Relaxed structures from a DFT study of K on Sn's site in SnO2 (P42/mnm)

They can include metastable forms and reference structures, such as a clean host or a free molecule. Learned potentials proposed many of the starting structures, and made any amorphous part.

A periodic cell (KO48Sn23, net moment 3 μB), relaxed in DD-RSH-CAM:
72
Lattice="9.5187 0 0 0 9.5187 0 0 0 9.6027" pbc="T T T"
O 3.854 0.907 1.556
Sn 2.471 2.414 1.646
Sn 6.994 2.465 1.589
O 0.92 3.751 1.561
O 5.578 3.841 1.572
O 8.574 5.561 1.601
O 3.779 5.659 1.624
Sn 7.101 7.035 1.569
Sn 2.333 7.128 1.595
O 5.672 8.562 1.59
O 0.981 8.534 1.739
O 8.605 1.214 1.964
O 1.512 1.43 3.178
O 6.149 1.463 3.178
O 3.324 3.298 3.228
O 8.029 3.263 3.189
Sn 0.006 4.703 3.186
Sn 4.762 4.761 3.201
O 1.482 6.114 3.203
O 6.221 6.184 3.192
O 3.344 7.985 3.203
O 8.051 8.021 3.157
Sn 0.094 9.394 3.223
Sn 4.75 9.461 3.183
O 8.645 0.837 4.779
O 3.837 0.87 4.779
Sn 2.379 2.323 4.779
Sn 7.14 2.294 4.779
O 0.894 3.756 4.779
O 5.698 3.813 4.779
O 3.861 5.648 4.779
O 8.6 5.636 4.779
Sn 2.408 7.057 4.779
Sn 7.17 7.128 4.779
O 0.98 8.499 4.779
O 5.713 8.585 4.779
O 3.324 3.298 6.329
Sn 0.094 9.394 6.335
O 1.512 1.43 6.379
O 6.15 1.462 6.379
O 8.03 3.261 6.369
Sn 0.006 4.703 6.371
Sn 4.761 4.761 6.356
O 1.483 6.113 6.354
O 6.221 6.184 6.365
O 3.344 7.985 6.355
O 8.051 8.022 6.4
Sn 4.75 9.461 6.375
O 8.606 1.215 7.593
O 0.98 8.533 7.818
Sn 2.472 2.414 7.911
O 3.779 5.659 7.934
O 3.855 0.907 8.001
Sn 6.994 2.464 7.969
O 0.92 3.75 7.998
O 5.578 3.841 7.986
O 8.574 5.56 7.956
Sn 7.101 7.035 7.988
Sn 2.332 7.128 7.962
O 5.672 8.562 7.968
K 9.207 0.098 9.58
O 6.282 1.382 9.58
O 1.601 1.494 9.58
O 3.303 3.307 9.58
O 8.012 3.263 9.58
Sn 9.511 4.733 9.58
Sn 4.628 4.814 9.58
O 6.103 6.109 9.58
O 1.46 6.158 9.58
O 7.924 7.772 9.58
O 3.297 8.007 9.58
Sn 4.768 9.433 9.58

A periodic cell (KO48Sn23, net moment 3 μB), relaxed in DD-RSH-CAM:
72
Lattice="9.5187 0 0 0 9.5187 0 0 0 9.6027" pbc="T T T"
O 3.958 0.945 1.601
Sn 2.484 2.417 1.569
Sn 7.054 2.525 1.589
O 0.957 3.847 1.59
O 5.677 3.941 1.572
O 3.859 5.74 1.624
O 8.612 5.665 1.556
Sn 7.104 7.048 1.646
Sn 2.391 7.186 1.595
O 5.768 8.599 1.561
O 0.985 8.538 1.739
O 8.305 0.914 1.964
O 1.497 1.468 3.157
O 6.256 1.49 3.189
O 3.334 3.298 3.192
O 8.056 3.37 3.178
Sn 0.058 4.769 3.183
Sn 4.758 4.757 3.201
O 1.534 6.175 3.203
O 6.221 6.195 3.228
O 3.404 8.037 3.203
O 8.089 8.007 3.178
Sn 0.125 9.424 3.223
Sn 4.816 9.513 3.186
O 3.883 0.919 4.779
O 8.681 0.874 4.779
Sn 2.391 2.348 4.779
Sn 7.225 2.379 4.779
O 0.934 3.806 4.779
O 5.705 3.821 4.779
O 3.87 5.657 4.779
O 8.649 5.682 4.779
Sn 2.461 7.111 4.779
Sn 7.195 7.139 4.779
O 1.019 8.539 4.779
O 5.763 8.625 4.779
O 6.221 6.195 6.329
Sn 0.124 9.425 6.335
O 1.497 1.468 6.4
O 6.257 1.489 6.369
O 3.334 3.298 6.365
O 8.057 3.369 6.379
Sn 0.058 4.768 6.375
Sn 4.758 4.757 6.356
O 1.534 6.175 6.355
O 3.405 8.036 6.354
O 8.089 8.007 6.379
Sn 4.816 9.513 6.371
O 8.304 0.913 7.593
O 0.986 8.539 7.818
O 3.859 5.739 7.934
Sn 7.105 7.047 7.911
O 3.958 0.945 7.956
Sn 2.484 2.417 7.988
Sn 7.055 2.525 7.969
O 0.957 3.847 7.968
O 5.678 3.941 7.986
O 8.612 5.663 8.001
Sn 2.39 7.186 7.962
O 5.769 8.599 7.998
Sn 4.786 0.008 9.58
K 9.421 0.311 9.58
O 6.256 1.507 9.58
O 1.747 1.595 9.58
O 8.137 3.237 9.58
O 3.41 3.415 9.58
Sn 0.085 4.751 9.58
Sn 4.705 4.891 9.58
O 1.512 6.221 9.58
O 6.212 6.216 9.58
O 8.024 7.917 9.58
O 3.36 8.059 9.58
